Simulation summary

fluorite-type TiH₂, +2% uniaxial deformation along [110] | LDA | volume 6.8 Å^3/atom [measured: unstrained TiH2 (Fm-3m): volume = 7.42 Å³/atom (diffraction)]
Ba4Se3 (space group R-3m) | GGA-PBEsol (remark: without LO-TO splitting) | highest phonon wavenumber at q = 0 (without LO–TO splitting) 138 cm-1
BeNa₂GeP₂ (space group P3m1, No. 156) | SevenNet-l3i5 (machine-learned potential) | B0 43 GPa
Ga₄CoMn₃ (space group P4/mmm, No. 123), with the lattice vectors of Mn₃CoAl₄ | r²SCAN (remark: doubtful) | average distance from each atom to its closest neighbor 2.558 angstrom | Ga-site bond distance averaged over the first neighbor shell 2.655 angstrom
TiTl₂FCl₄ (space group P4/mmm, No. 123) | r²SCAN | largest single-site spin moment (m_max) 0.869 μB
NiCo₂RuGe₂ (space group P3m1, No. 156) | GGA-PBEsol | volume 11.9 Å^3/atom
Al₃Ga₃In₂P₈ (space group P3m1, No. 156) | PET-OMat-S (machine-learned potential) | B0 72 GPa
VMnSrBaO₆ (space group F4̄3m, No. 216) | GGA-PBEsol | total magnetic moment per atom 0.21 Bohr magnetons per atom
MgCd₄STe₄ (space group R3m, No. 160) | GGA-PBEsol | B0 42 GPa
Au₄HfSc (space group C2/m, No. 12), applied [001]–[010] shear of +1.5% | PET-OMat-S (machine-learned potential) | strain energy Es 1.169 meV atom⁻¹ | τ_shear 1.333 GPa
InFe₂Y₂ (space group Cmmm, No. 65), under biaxial strain of -0.8% in the (010) plane | r2SCAN+rVV10 | density of states within about 0.2 eV of the Fermi energy 0.800 states/eV per atom | strain energy Es 1.260 meV atom⁻¹ | direction-averaged in-plane stress σip (positive for tension) -1.243 GPa
InIrZrMg (space group F4̄3m, No. 216) | mTASK | hole effective mass mh* harmonically averaged over directions 0.522 m₀
Cd₃Mg₃SSe₅ (space group P3m1, No. 156) | GGA-PBEsol | volume 26.6 Å^3/atom
Al₂InNSb₂ (space group Cm, No. 8) | GGA-PBEsol | ΔHf -0.23 eV atom⁻¹
AuCuCs₄As₂ (space group C2/m, No. 12) | B3PW91 | calculated minimum vertical band gap 2.115 eV
Al₄Rh₃Co₂ (space group Pmmm, No. 47) | PBEsol+DMFT | calculated band gap 0.00 eV
CuSrF₆ (space group R3̄m, No. 166) | SevenNet-0 (machine-learned potential) | volume 12.6 Å^3/atom
CdSn₂Pb₃S₆ (space group C2/m, No. 12) | GGA-PBEsol | volume 24.0 Å^3/atom
Ni₃CoFe (space group Imm2, No. 44) | PET-OMat-S (machine-learned potential) | ΔHf -0.04 eV atom⁻¹
ZrMnO₃ (space group R3c, No. 161), +1.5% (0001) biaxial strain, out-of-plane dimension fixed | PET-OMat-S (machine-learned potential) | strain energy Es 6.592 meV atom⁻¹ | direction-averaged in-plane stress σip (positive for tension) 5.492 GPa
ordered Hf₀.₂Ti₀.₈N (space group I4/mmm, No. 139) | GGA-PBEsol (remark: without LO-TO splitting) | highest phonon wavenumber at q = 0 (without LO–TO splitting) 635 cm-1
AlGa₃In₄Sb₈ (space group P4̄m2, No. 115) | PET-OMat-S (machine-learned potential) (remark: without LO-TO splitting) | highest phonon wavenumber at q = 0 (without LO–TO splitting) 301 cm-1
La₂Te₂S (space group R3̄m, No. 166), under biaxial strain of -1.5% in the (0001) plane | rev-vdW-DF2 | electron effective mass 0.45 m₀
AgPd₂RhMg₄ (space group R3̄m, No. 166), under biaxial strain of +3% in the (112̄0) plane | GGA-PBEsol | volume 16.3 Å^3/atom